crystal; space group; case; functional; remark; result; experiment
tetragonal MnFe2CoNi8; P4/mmm, #123; -; PET-OMat-S (machine-learned potential); -; E_form -0.08 eV/atom; -
tetragonal HfCoNiSi2; I-4m2, #119; (001) plane strained biaxially by -2.4%; revTPSS; -; "DOS within ~0.2 eV of E_F 0.652 states/eV per atom; strain energy 14.40 meV per atom; mean in-plane stress σ_∥ (positive = tensile) -7.560 GPa"; -
GaAlN2; P3m1; +1% biaxial strain in the (0001) plane; DFT (PBE); without LO-TO splitting; highest phonon wavenumber at q = 0 (without LO–TO splitting) 743 1/cm; -
AuI; P42/ncm; +1.5% biaxial strain in the (001) plane; PBE+D3(BJ); -; mean atomic volume 31.8 Å³ per atom; unstrained AuI (P42/ncm): volume 32.48 Å³/atom (diffraction)